| Crystal | Space group | System | Method | Resistivity ρ at 300 K [μΩ·cm] | experiment |
|---|---|---|---|---|---|
| TiTa₂Nb₃N₆ | #156 | - | r2SCAN | 52.9 | - |
| Sc₃PtGa₃Si₂ | #189 | - | PBEsol | 52.0 | - |
| PtSi2 | Pnnm | - | r2SCAN | 27.2 | - |
| B2 RuAl | Pm-3m | -4.5% uniaxial strain along [111], other dimensions held | PBEsol | 5.9 | unstrained RuAl (Pm-3m): resistivity 14.3 μΩ cm (polycrystal, 300 K, van der Pauw) |
| SrAg₂GaGe | #107 | - | r2SCAN | 16.6 | - |
| TaHf₂AlB₈ | #191 | - | PBEsol | 13.1 | - |
| Mg₅Zn | #189 | - | r2SCAN | 8.1 | - |
| Y₃HfN₄ | #65 | - | r2SCAN | 15.4 | - |
| BaMgAg₂Al | #119 | - | r2SCAN | 23.5 | - |
| CuAl₅ | #123 | - | r2SCAN | 4.2 | - |
| dititanium carbide | #136 | - | PBEsol | 25.2 | - |
| Mo2VC2 | R-3m | - | r2SCAN | 29.5 | - |